Computed values

- CaMnF6 in Fm-3m, (001) surface, 8.1 Å film: DFT (r2SCAN) ionization potential 9.15 eV
- trigonal Ac2S2Te (11-20) in P-3m1, 9.7 Å slab: hybrid DFT (HSE06) ionization potential 4.87 eV
- monoclinic ScNbO4 (110) in C2/m, 7.4 Å slab: DFT (r2SCAN) ionization potential 7.30 eV
- zinc-blende InP in F-43m, (110) surface, 6.2 Å film: mBEEF ionization potential 5.64 eV; vs measured: ionisation energy 5.85 eV ((110) face, photoemission)
- CaTiF6, slab model of the (001) surface, about 8 Å thick, with bromine in place of the outermost fluorine: DFT (LDA) ionization potential 7.73 eV
- rhombohedral TaSe2H in R3m, two-dimensional structure, N = 2 layers: mBEEF ionization potential 6.18 eV
- orthorhombic MgCu2SiS2Se2 (110) in Fmm2, 13.8 Å slab: DFT (r2SCAN) ionization potential 5.59 eV
- tetragonal ordered In0.6Ga0.4Sb (100) in I-4m2, 4.5 Å slab: optPBE-vdW ionization potential 4.87 eV
- monoclinic K2TiBr4I2 (001) in C2/m, 6.2 Å slab: MS0 ionization potential 6.26 eV
- orthorhombic GeS2 (010) in Fdd2, 20.7 Å slab: optPBE-vdW ionization potential 6.39 eV
- monoclinic Ge6SiC (010) in Cm, 7.5 Å slab: HISS ionization potential 5.11 eV
- tetragonal RbKCdO2 (110) in I4mm, 11.3 Å slab: SOGGA ionization potential 3.94 eV
- rhombohedral Sr2AuN (11-20) in R3m, 7.6 Å slab: hybrid DFT (HSE06) ionization potential 2.05 eV
- MgSiO3 post-perovskite in Cmcm, (110) surface, 5.2 Å film: DFT (r2SCAN) ionization potential 7.05 eV
- monoclinic AgCrP2S6 in P2/c, two-dimensional structure, N = 2 layers: HSE03 (remark: not the ground state) ionization potential 6.54 eV
- orthorhombic ordered Ge0.75Si0.25 (010) in Pmm2, 6.5-Å-thick slab passivated with hydrogen: DFT-PBEsol ionization potential 4.47 eV
- tetragonal Cs2CuMnCl6 (100) in I4/mmm, 3.6 Å slab: DFT-PBEsol ionization potential 5.79 eV
- tetragonal CrPO5 in P4/n, two-dimensional structure, 1-layer: r2SCAN+rVV10 ionization potential 7.64 eV
- orthorhombic BeZnTe2 (010) in Pmc21, 7.1 Å slab: mTASK ionization potential 5.35 eV
- monoclinic MgBe2Te3 (010) in Cc, 18.9 Å slab: hybrid DFT (HSE06) ionization potential 5.76 eV
- monoclinic K2Sn3Te5 (010) in C2/m, 9.0 Å slab: DFT-PBEsol ionization potential 4.49 eV
- monoclinic KAlS2 (001) in C2/c, 7.6 Å slab: DFT (r2SCAN) ionization potential 5.79 eV
- Mg2Zn2S3Te in Cm, (010) surface, 4.0 Å film: hybrid DFT (HSE06) ionization potential 6.84 eV
- rhombohedral ZnAlAsS (11-20) in R3m, 3.9 Å slab: DFT (LDA) ionization potential 5.92 eV
- orthorhombic LaAuIn (010) in Pnma, 9.6 Å slab: DFT (r2SCAN) ionization potential 3.57 eV
- Cd2SnO4 in C2/m, (110) surface, 12.5 Å film: DFT (LDA) ionization potential 6.56 eV
- trigonal YTlGeBr6 (11-20) in P312, 7.2 Å slab: DFT-PBEsol ionization potential 6.60 eV
- V2CdBr6, substitutional Hf on the vanadium site in a sheet, site fraction 1/10: vdW-DF-cx (remark: doubtful) ionization potential 3.86 eV
- monoclinic PdP2S6 in C2, two-dimensional structure, N = 3 layers: v2-sregTM ionization potential 6.26 eV
- trigonal ordered Mg0.25Zn0.75Se0.75Te0.25 (11-20) in P3m1, 10.3 Å slab: DFT (r2SCAN) ionization potential 5.63 eV
- monoclinic Sr2CdTeO6 (010) in C2/m, 11.5 Å slab: mBEEF ionization potential 6.45 eV
- tetragonal Pb3Sn2S3Se2 (110) in I4mm, 8.9 Å slab: hybrid DFT (HSE06) ionization potential 4.47 eV